Computed values

cesium rubidium platinum iodide (CsRbPtI₆) [F-43m, no. 216] | PET-MAD-S 1.6 (machine-learned potential) | mean atomic volume 41.4 Å³/atom
tantalum molybdenum selenide (TaMoSe₄) [Pmmn, no. 59] | PBE+D3(BJ) | mean atomic volume 20.5 Å³/atom
hafnium titanium nitride (HfTiN₂) [P4/mmm, no. 123] | r2SCAN | mean atomic volume 10.6 Å³/atom
SnGeS2Se2 [Cm] | revPBE+D3(BJ) | mean atomic volume 21.6 Å³/atom
Zn₇Hg₂S₃Te₆ [Cm, no. 8] | PET-OMat-S (machine-learned potential) | mean atomic volume 27.8 Å³/atom
iron scandium sulfide (FeSc₂S₄) [Fd-3m, no. 227] | PBE | mean atomic volume 20.6 Å³/atom; vs experiment: volume = 20.68 Å³/atom (diffraction)
hcp zinc [P6₃/mmc, no. 194] | PBE | mean atomic volume 15.3 Å³/atom; vs experiment: volume = 15.21 Å³/atom (diffraction)
Sr2Ca2SiGe [Pmn21] | PET-MAD-S 1.6 (machine-learned potential) | mean atomic volume 30.3 Å³/atom